Simulation summary

1. Co5Ni2SiGe3 (P-6m2), at 6 GPa: GGA-PBEsol unit-cell parameter a 3.851 Å, lattice constant c 9.637 Å, mass density 8.830 g/cc, average nearest-neighbor distance ⟨dNN⟩ 2.280 Å
2. GaAlCu2O4 (P312): PBE+D3 (remark: doubtful) orientationally averaged effective hole mass (harmonic average) 3.951 m0
3. Y2Sc2AlInN6 (P2/m), -1.5% biaxial strain in the (001) plane: r²SCAN first-shell N bond distance (max.) 2.389 Å, out-of-plane strain normal to (001) 0.709 %
4. AlScO3 (Cm), -2.4% [100] uniaxial strain, lateral dimensions fixed: LAK (remark: doubtful) orientationally averaged effective hole mass (harmonic average) 1.502 m0
5. VLaS4 (P2/m): HSE largest on-site spin moment 1.644 μ_B
6. MoSeTe, two-dimensional crystal: r²SCAN mean in-plane stiffness (2D Young's modulus) 95.55 N/m
7. InSe, two-dimensional crystal, uniaxial ε = +1% along the shortest lattice translation: rSCAN orientationally averaged effective hole mass (harmonic average) 0.634 m0
8. tetragonal HfO2: r²SCAN lowest zone-center optical phonon frequency (negative if imaginary) 66.36 cm^-1
9. Ti2SrEuO6 (I-42m), +1% equibiaxial strain in (100): GGA-PBEsol largest on-site spin moment 6.432 μ_B, E_strain 2.440 meV atom⁻¹, mean in-plane normal stress in the tension-positive convention 3.570 GPa
10. Al2Ga4N3P3 (P3m1), -1% equibiaxial strain in (0001): GGA-PBEsol calculated E_gap 0.0 eV
11. Li (P63/mmc): LAK density of states N(E) averaged over approximately EF ± 0.2 eV 0.417 states/eV per atom, mean carrier speed at the Fermi energy 8.580 10⁵ m/s
12. InGa3Se2S2 (P3m1), +3% uniaxial strain along [1-100], other dimensions held: LDA calculated lowest direct band-gap energy E_dir 0.588 eV
13. ZnCdTe2 (P-4m2), -1% equibiaxial strain in (001): PW91 electron band mass 0.07 m0
14. NbTaC2 (P-6m2), (0001)-plane biaxial strain: +1.6%, cell clamped out of plane: GGA-PBE (remark: without LO-TO splitting) ω_max(Γ) 665 cm^-1
15. Cd2SeTe (P3m1), -1.5% equibiaxial strain in (11-20): LDA E_strain 3.108 meV atom⁻¹, mean in-plane normal stress in the tension-positive convention -0.988 GPa
16. Ga2In2N3As (P3m1), at 3 GPa: PBE+D3(BJ) cell volume per atom 16 Å³/atom
17. SnHfSr2O6 (I4/m): SevenNet-l3i5 (machine-learned potential) enthalpy of formation -2.8 eV per atom
18. Pd4GeSi (Pmmn): GGA-PBE cell volume per atom 15 Å³/atom
19. B2 RuAl (Pm-3m), same cell size and shape as TiRu: optB88-vdW bulk modulus 143 GPa; vs lab value: unstrained RuAl (Pm-3m): bulk modulus 208 GPa (polycrystal, experimental column of Table 8)
20. TaVO4 (P-4m2): GGA-PBEsol largest on-site spin moment 1.494 μ_B
21. chalcopyrite CuInSe2 (I-42d), +0.5% biaxial strain in the (001) plane: GGA-PBEsol unit-cell parameter a 5.796 Å, lattice constant c 11.53 Å, mass density 5.767 g/cc, average nearest-neighbor distance ⟨dNN⟩ 2.454 Å, minimum first-shell distance around Cu 2.399 Å, first-shell Cu bond distance (max.) 2.399 Å; vs lab value: unstrained CuInSe2 (I-42d): density 5.75 g/cm³; unstrained CuInSe2 (chalcopyrite, I-42d): a = 5.78, c = 11.6 Å (300 K)
22. AlGa2N2Sb (P3m1): MACE-MPA-0 (machine-learned potential) enthalpy of formation -0.5 eV per atom
23. Sc3InO6 (R3): MACE-MPA-0 (machine-learned potential) bulk modulus 164 GPa
24. PbSb2Te4 (R-3m): rev-vdW-DF2 mass density 6.863 g/cc, average nearest-neighbor distance ⟨dNN⟩ 3.109 Å, unit-cell parameter a 4.393 Å, lattice constant c 41.74 Å, average of the 6 shortest interatomic distances from the Pb site 3.228 Å; vs lab value: a = 4.35, c = 41.712 Å (X-ray diffraction)